{"formula": "VGa3", "sg": "I4/mmm", "case": "(100) surface plane, d_slab = 7.4 Å", "xc": "PET-OMat-S (machine-learned potential)", "γ_surf [J m⁻²]": 1.28}
{"formula": "CsKAl2Te4", "sg": "C2", "xc": "DFT-PBEsol", "vt (polycrystal) [km s⁻¹]": 1.159, "Debye temperature (elastic) [K]": 115.0}
{"formula": "YGa3", "sg": "R-3m", "case": "Cd dopant on a Ga site (12-fold site), substitution level 1/36", "xc": "r2SCAN+D3(BJ)", "D(E) averaged from about 0.4 eV below to about 0.4 eV above EF [states/eV per atom]": 0.292}
{"formula": "Au5In6Sb4", "sg": "P1", "case": "neutral Au monovacancy (site 4 of 5), 30-site supercell", "xc": "DFT-r2SCAN", "D(E) averaged from about 0.4 eV below to about 0.4 eV above EF [states/eV per atom]": 0.368}
{"formula": "rutile TiO2", "sg": "P4_2/mnm", "xc": "DFT-PBEsol", "mean atomic volume [Å^3/atom]": 10.4, "measured": "volume 10.41 Å³/atom (diffraction)"}
{"formula": "VMo8", "sg": "I4/mmm", "case": "(110) surface plane, d_slab = 13.2 Å", "xc": "LDA (VWN)", "D(E) averaged from about 0.2 eV below to about 0.2 eV above EF [states/eV per atom]": 0.753}
{"formula": "In2GaP2As", "sg": "Cm", "case": "Pb dopant on an In site (next to 1 As and 3 P), substitution level 1/12", "xc": "DFT-r2SCAN", "remark": "doubtful", "M_tot per cell [μB]": 0.223, "largest local magnetic moment (spin contribution) [μB]": 0.029}
{"formula": "FePtMn2Ni4", "sg": "Amm2", "xc": "DFT-PBEsol", "formation enthalpy [eV/atom]": -0.05}
{"formula": "Cu4Zn2Si2S6TeSe", "sg": "Pm", "xc": "TPSSh", "remark": "doubtful: it includes the strain energy of another functional's geometry", "formation energy referenced to the Cc phases of Cu2ZnSiS3Te and Cu2ZnSiS3Se [meV per atom]": 0.038}
{"formula": "ZrIrIn5", "sg": "P4/mmm", "case": "Hf dopant on a Zr site, substitution level 1/4", "xc": "DFT (LDA)", "D(E) averaged from about 0.4 eV below to about 0.4 eV above EF [states/eV per atom]": 0.452}
{"formula": "MgSc2Al9", "sg": "P4/mmm", "case": "neutral Sc monovacancy, 48-atom simulation cell, with respect to the elemental phases", "xc": "BEEF-vdW", "remark": "doubtful: it includes the strain energy of another functional's geometry", "formation enthalpy [eV]": 2.19}
{"formula": "AgBiSBr2", "sg": "Cmcm", "case": "neutral Bi antisite on the Ag site, 30-atom simulation cell, with respect to the elemental phases", "xc": "PET-OMat-S+D3(BJ) (machine-learned potential)", "formation enthalpy [eV]": 1.24}
{"formula": "La3CoBi", "sg": "I4/mcm", "xc": "DFT-HSE06", "D(E) averaged from about 0.4 eV below to about 0.4 eV above EF [states/eV per atom]": 0.496}
{"formula": "InGaAlAs3", "sg": "C2", "case": "neutral Ga antisite on the As site (next to 2 Al, 1 Ga and 1 In), 36-site supercell", "xc": "r2SCAN+D3(BJ)", "remark": "doubtful: the moment doesn't fit the electron count, so bands are partly filled on this k-mesh", "calculated largest spacing between adjacent energy levels near the Fermi level [eV]": 0.336, "calculated highest occupied to lowest unoccupied eigenvalue gap [eV]": 0.000}
{"formula": "LiVSe2", "sg": "R3m", "case": "Fe substituting for V, 1 in 7", "xc": "DFT-r2SCAN", "remark": "doubtful: the cells may be in different spin or electronic states, so their differences needn't come from the stated change", "energy of substitution [eV]": 0.21}
{"formula": "Hf4Nb2Al3C3", "sg": "C2/c", "case": "In dopant on an Al site (site 2 of 2), substitution level 1/6", "xc": "r2SCAN+SOC", "remark": "doubtful: it includes the strain energy of another functional's geometry", "energy of substitution [eV]": 0.09}
{"formula": "CaBSi", "sg": "P-6m2", "case": "(11-20) surface plane, d_slab = 8.8 Å", "xc": "DFT-r2SCAN", "mean nearest-neighbour (NN) spacing [Å]": 2.301, "slab thickness between the outermost nuclei [Å]": 7.856, "smallest interatomic separation [Å]": 1.951}
{"formula": "Bi4S3Se3", "sg": "Pmc2_1", "case": "(110) surface plane, d_slab = 7.8 Å", "xc": "DFT-PBEsol", "E_vac − E_VBM [eV]": 5.36}
{"formula": "ScAu2Al", "sg": "Fm-3m", "case": "(110) surface plane, d_slab = 4.6 Å", "xc": "PET-OMat-S (machine-learned potential)", "γ_surf [J m⁻²]": 1.03}
{"formula": "TaW3Mo4", "sg": "Immm", "case": "(010) surface plane, d_slab = 6.7 Å", "xc": "DFT-HSE06", "remark": "doubtful: it includes the strain energy of another functional's geometry", "γ_surf [J m⁻²]": 3.54}
{"formula": "YbPd2Si", "sg": "Pnma", "case": "(010) surface plane, d_slab = 3.4 Å", "xc": "PET-OMat-S (machine-learned potential)", "γ_surf [J m⁻²]": 1.66}
{"formula": "Mg2Cd3Se2Te3", "sg": "Imm2", "case": "(010) surface plane, d_slab = 4.5 Å", "xc": "DFT-r2SCAN", "E_vac − E_VBM [eV]": 5.85}
{"formula": "La3CSb", "sg": "Pm-3m", "case": "Y substituting for La, 1 in 24", "xc": "DFT-HSE06", "D(E) averaged from about 0.4 eV below to about 0.4 eV above EF [states/eV per atom]": 0.568}
{"formula": "BeZn2S3", "sg": "Imm2", "case": "(010) surface, 16.5 Å film", "xc": "MGGAC", "calculated band-gap energy [eV]": 3.68}